First-principles data

With r2SCAN+rVV10, we obtain for SnTiS₃ (C2/m, no. 12) a V/N of 22 A^3/atom.
Calculations on ScCaCs₂I₆ (P6̄m2, no. 187) with r2SCAN+rVV10 yield a V/N of 42 A^3/atom.
Calculations on TiN (Pm3̄m, no. 221) with r2SCAN meta-GGA yield a V/N of 12 A^3/atom. Experiment gives TiN (Fm-3m) a volume of 9.51 Å³/atom (diffraction).
Calculations on Li4Sr (I4/mmm) with r2SCAN meta-GGA yield a V/N of 29 A^3/atom.
With r2SCAN+D4, we obtain for (C₂H₄O)(Br₂) (Cmcm, no. 63) a V/N of 15 A^3/atom.
With HSEsol, we obtain for K₃P₇ (R3m, no. 160) a V/N of 31 A^3/atom.
With r2SCAN meta-GGA, we obtain for SbTe (P-3m1) a V/N of 34 A^3/atom.
Calculations on CuNaF₄ (P2₁, no. 4) with r2SCAN+rVV10 yield a V/N of 12 A^3/atom.
Calculations on ordered Cs₀.₅Na₀.₅LaO₂ (P1̄, no. 2) with r2SCAN+rVV10 yield a V/N of 19 A^3/atom.
Calculations on CaPbV2O6 (I4mm) with r2SCAN meta-GGA yield a V/N of 13 A^3/atom.
With r2SCAN+rVV10, we obtain for Re₂EuO₈ (P3̄m1, no. 164) a V/N of 16 A^3/atom.
Calculations on MnLiSbSe₄ (I4̄, no. 82) with r2SCAN meta-GGA yield a V/N of 27 A^3/atom.
Calculations on CuOHF (Cc, no. 9) with r2SCAN+rVV10 yield a V/N of 10 A^3/atom. Experimentally, CuOHF (P21/c) has a volume of 9.87 Å³/atom (diffraction).
With r2SCAN meta-GGA, we obtain for CoNiCs₃O₅ (P2₁/m, no. 11) a V/N of 23 A^3/atom.
Calculations on Si(NH3)H4 (Cm) with r2SCAN+rVV10 yield a V/N of 11 A^3/atom.
Calculations on CdCa₂P₂ (Cmc2₁, no. 36) with r2SCAN meta-GGA yield a V/N of 24 A^3/atom. As measured, it has a volume of 23.95 Å³/atom (296 K, diffraction).
With r2SCAN+U, we obtain for Cr₂CuF₈ (P2₁/c, no. 14) a V/N of 13 A^3/atom.
With DFT (PBE), we obtain for B₄O₅S (C2, no. 5) a V/N of 31 A^3/atom.
With r2SCAN meta-GGA, we obtain for W₂SrP₂ (I4/mmm, no. 139) a V/N of 20 A^3/atom.
With DFT (PBE), we obtain for MgAl2S4 (I-4) a V/N of 23 A^3/atom. Measurements on MgAl2S4 (Pnma) find a volume of 19.10 Å³/atom (diffraction).
With r2SCAN meta-GGA, we obtain for Al₂Rh₂Y (P4/nmm, no. 129) a V/N of 18 A^3/atom.
With r2SCAN meta-GGA, we obtain for Bi₂CuLa (P4/nmm, no. 129) a V/N of 27 A^3/atom.
Calculations on elpasolite InNaCs₂F₆ with DFT (PBE) yield a V/N of 19 A^3/atom. In the lab, it shows a volume of 17.65 Å³/atom (diffraction).
With r2SCAN+rVV10, we obtain for IrMg₂H₅ (Cmcm, no. 63) a V/N of 9 A^3/atom.
Calculations on CoO₂H₂ (Fdd2, no. 43) with r2SCAN meta-GGA yield a V/N of 9 A^3/atom.
Calculations on elpasolite BiNaCs₂Cl₆ with HSEsol yield a V/N of 32 A^3/atom. Experimentally, it has a volume of 31.87 Å³/atom (298 K, diffraction).
Calculations on MnNiNaO₄ (R3̄m, no. 166) with r2SCAN meta-GGA yield a V/N of 10 A^3/atom.
With r2SCAN+rVV10, we obtain for Eu₃PI₃ (Cc, no. 9) a V/N of 33 A^3/atom.
With r2SCAN meta-GGA, we obtain for CoB₂ (Pnma, no. 62) a V/N of 7 A^3/atom.
With r2SCAN+rVV10, we obtain for HfI₂Br₂ (P2/c, no. 13) a V/N of 36 A^3/atom.
With r2SCAN+U, we obtain for Ni₂Rb₃Cs₄F₁₁ (I4mm, no. 107) a V/N of 20 A^3/atom.
With r2SCAN+rVV10, we obtain for ScY₂H₃Te₃ (P6̄2m, no. 189) a V/N of 18 A^3/atom.